DFT results

- KTcO₃ (space group Pm3̄m): r²SCAN photon-energy span of the optically clear window above the lowest-lying plasmon mode 0.31 eV, photon-energy span of the hyperbolic band 0.00 eV, C* 55, lightness L* 60, CIELAB a* 46, b* 30
- CuS (space group P6̄m2): r²SCAN atomic volume 16.9 Å³ per atom; vs expt.: CuS (P63/mmc): volume = 16.96 Å³/atom (295 K, diffraction)
- ScH (space group Fm-3m): r²SCAN mass density 3.27 g/cm3, E_compound − E_competing phases 206 meV atom⁻¹, E_coh 3.54 eV per atom, DOS(EF) 0.75 per eV per atom
- Zr₂CuSb₃ (space group P4̄m2): GGA-PBEsol resistivity ρ at 300 K 43.7 μΩ cm
- PaNpCo2 (space group P2221): r²SCAN mass density 14.78 g/cm3, E_compound − E_competing phases 101 meV atom⁻¹, E_coh 5.12 eV per atom, DOS(EF) 1.11 per eV per atom
- Mg2ZnWN4 (space group I-42m): r²SCAN total magnetic moment per atom 0.00 μB/atom
- Hf₂Pb (space group I4/mmm): GGA-PBEsol lowest plasma frequency ωp along any direction 3.39 eV, maximum directional plasma frequency ωp,max 5.19 eV, rms electron velocity at the Fermi level 5.61 10⁵ m/s, electron mean free path–resistivity product λρ_0 15.5 10⁻¹⁶ Ω m², product of bulk resistivity and mean free path along the most favourable axis 12.4 10⁻¹⁶ Ω m², ρ × λ (worst-case axis) 30.4 10⁻¹⁶ Ω m²
- YMgPd₂ (space group Fm3̄m): GGA-PBEsol resistivity ρ at 300 K 14.8 μΩ cm